crystal, symmetry, case, method, result, observed
AgCu2Nb, P4/mmm, -, DFT (LDA), formation energy 0.1 eV/atom, -
NbPdGe, P63/mmc, -, DFT-HSE06, V/N 16 Å³/atom, -
wurtzite cadmium selenide, P63mc, uniaxial strain ε = -0.75% along [11-20], PET-MAD-S 1.6 (machine-learned potential), V/N 29 Å³/atom, unstrained CdSe (P63mc): volume = 28.05 Å³/atom (diffraction)
Ta2GeB, P63/mmc, -, DFT-HSE06, lowest zone-center optical phonon frequency (negative if imaginary) 80.93 cm⁻¹, -
10H-silicon carbide, P3m1, -, PBE0-1/3, computed lowest direct band-gap energy E_dir 5.512 eV, "SiC (cubic, F-43m): smallest direct gap = 6.0 eV (300 K)"
HfCdN2, P3m1, -, DFT-HSE06, computed lowest direct band-gap energy E_dir 2.201 eV; hole effective mass (harmonic mean over directions) 0.405 m0, -
Cu3Nb, P63/mmc, -, r2SCAN+SOC, formation energy 0.2 eV/atom, -
Ag3Ir, Cmmm, -, DFT-HSE06, mean density of states in a window of roughly ±0.2 eV centred on E_F 0.465 states/eV per atom; ⟨v_F⟩ 4.941 10⁵ m/s, -
Sn2SiGe3, Imm2, -, DFT-r2SCAN, computed E_g 0.0 eV, -
tungsten telluride, C2/m, -, rev-vdW-DF2, mean density of states in a window of roughly ±0.2 eV centred on E_F 0.235 states/eV per atom; total energy with respect to the R3m structure -32.34 meV/atom, -
PtZnAs, F-43m, -, DFT-HSE06, lowest zone-center optical phonon frequency (negative if imaginary) 136.7 cm⁻¹, -
InSrNaF6, P312, -, DFT-r2SCAN, lowest zone-center optical phonon frequency (negative if imaginary) 69.33 cm⁻¹, -